Simulation summary

V3Pd4 (P6/mmm, #191) by r²SCAN → density of states at the Fermi energy 0.87 per eV per atom
FeAsTe (P2_1, #4) by r²SCAN → electron effective mass at 3° from the normal to the bc plane 2.2 m0, effective electron mass at 3° to the c direction 3.2 m0, me* along b 3.7 m0
C4H22Cl3NdO10 (P-1, #2) by r2SCAN+rVV10 → elastic tensor component C45 -3.0 GPa, elastic tensor component C46 -1.8 GPa, elastic tensor component C56 1.3 GPa
Cs2UTe3O12 (R-3m) by r²SCAN → plasma frequency 1.97 eV, Fermi velocity vF (rms) 5.26 ×10⁵ m/s, ρλ 66.6 ×10⁻¹⁶ Ω m², ħω_p,min 0.54 eV, ωp,max 2.38 eV, ρλ along the most favorable axis 45.5 ×10⁻¹⁶ Ω m²
Al2O3 (P2/c) by r²SCAN → average volume per atom 9.2 A^3/atom [measured: Al2O3 (R-3c): volume 8.50 Å³/atom (diffraction)]
Fe7Nb(PO4)12 (P1) by r2SCAN+U → total magnetic moment per atom 0.05 Bohr magnetons per atom
MnPt9Ga2 (P4/mmm) by r²SCAN → plasma frequency 4.47 eV, Fermi velocity vF (rms) 3.78 ×10⁵ m/s, ρλ 10.3 ×10⁻¹⁶ Ω m², ħω_p,min 3.90 eV, ωp,max 4.73 eV, ρλ along the most favorable axis 9.32 ×10⁻¹⁶ Ω m²
Sr2Ag5Ga5 (Pmmm, #47) by r²SCAN → mean net atomic charge of Sr from Bader analysis 1.38 e, mean net atomic charge of Ag from Bader analysis -0.42 e, mean net atomic charge of Ga from Bader analysis -0.13 e
Sc2Sn (P63/mmc) by r²SCAN → shortest Sc–Sn bond length 2.91 Å, closest Sc–Sc contact distance 3.09 Å
GaAlBi2 (R3m, #160) by r2SCAN+rVV10 → Im ε_inter at ħω = 3 eV 14, Im ε_inter at ħω = 5 eV 11
La2Rh2Sb (Immm, #71) by r²SCAN → Bader volume averaged over La sites 21.7 Å3, Bader volume averaged over Rh sites 22.7 Å3, Bader volume averaged over Sb sites 27.6 Å3
Sr3Cu2Zn4 (C2/m, #12) by r²SCAN → resistivity–mean free path product along the worst axis 31.6 ×10⁻¹⁶ Ω m²
PbHg3F8 (Pm-3m, #221) by HSE → theoretical smallest valence-to-conduction band separation at the same k-point 3.81 eV, theoretical Eg^SOC 2.93 eV, theoretical lowest direct bandgap including spin-orbit interaction 3.76 eV
proustite Ag3AsS3 by r2SCAN shifted to the HSE06 gap → refractive index at 589 nm (E ⊥ c) 3.04, refractive index nc at 589 nm 2.79 [measured: refractive index 3.088 (proustite, at 589 nm, in the basal plane), refractive index 2.739 (proustite, along c)]
Ba2TeF2 (I4/mmm, #139) by r2SCAN+rVV10 → conduction-band effective mass 0.75 m0
CsPaS3 (Pm-3m, #221) by HSE → theoretical band-gap energy 2.09 eV
Sr2MgAl (P4/mmm, #123) by r²SCAN → density of states at the Fermi energy 0.70 per eV per atom
InNb4Te4Se4 (R3m, #160) by r2SCAN+rVV10 → shear modulus 17.1 GPa, Young's modulus (Y) 46.7 GPa, Poisson's ratio σ 0.36, density ρ 6.35 g cm⁻³, bulk modulus 56.8 GPa, universal anisotropy factor AU 1.6
Ba2PdAu6Si (R-3m, #166) by r²SCAN → shear modulus 20.4 GPa, Young's modulus (Y) 56.3 GPa, Poisson's ratio σ 0.38, density ρ 11 g cm⁻³, bulk modulus 79.0 GPa, universal anisotropy factor AU 1.7
RbLi2H3 (I4/mmm) by HSE → theoretical band-gap energy 3.76 eV
Na2Ni(SeO4)2·2H2O (P-1) by r2SCAN+U → m*h (6° off [1−10]) 5.0 m0, m*h (10° off [110]) 10 m0, hole effective mass at 2° from the normal to the ab plane 20 m0
BaSrCu2Ge2 (P-3m1, #164) by r²SCAN → shortest Cu–Ge bond length 2.44 Å, shortest Sr–Cu bond length 3.34 Å, shortest Ba–Ge bond length 3.48 Å
Ca2ZnAsP (Cmc2_1, #36) by r²SCAN → bulk elastic modulus 54 GPa
GdRuO4 (P-1, #2) by r²SCAN → θCW -69 K
Hf2TiNiPd3As4 (Pm, #6) by r²SCAN → resistivity–mean free path product along the worst axis 272 ×10⁻¹⁶ Ω m²
Zr9W4B (P6_3/mmc, #194) by r²SCAN → plasma frequency 1.67 eV, Fermi velocity vF (rms) 1.73 ×10⁵ m/s, ρλ 32.8 ×10⁻¹⁶ Ω m², ħω_p,min 1.51 eV, ωp,max 1.95 eV, ρλ along the most favorable axis 23.9 ×10⁻¹⁶ Ω m²
Ca2NiRh4As3 (P-4m2, #115) by r²SCAN → elastic tensor component C11 181 GPa, elastic tensor component C12 98.9 GPa, elastic tensor component C13 119 GPa, elastic tensor component C33 200 GPa, elastic tensor component C44 43.2 GPa, elastic tensor component C66 51.6 GPa
GaAlAsP (R3m, #160) by HSE → theoretical smallest valence-to-conduction band separation at the same k-point 2.10 eV, theoretical Eg^SOC 2.02 eV
PdGe2Te4 (R-3m) by r2SCAN+rVV10 → Im ε_inter at ħω = 3 eV 15, Im ε_inter at ħω = 5 eV 6.2
LaInO3 (P63/mmc) by r²SCAN → effective mass of conduction electrons within the a–b plane 0.38 m0, electron mass parallel to the c-axis 0.51 m0
CdCoCl4 (C2/m, #12) by HSE → theoretical smallest valence-to-conduction band separation at the same k-point 4.39 eV
Cs2NpI4Cl2 (C2/m, #12) by r2SCAN+U → centroid of the occupied I 5p PDOS (E_VBM = 0) -0.98 eV, Cl 3p PDOS per atom integrated over occupied states 5.4, centroid of the occupied Cl 3p PDOS (E_VBM = 0) -2.26 eV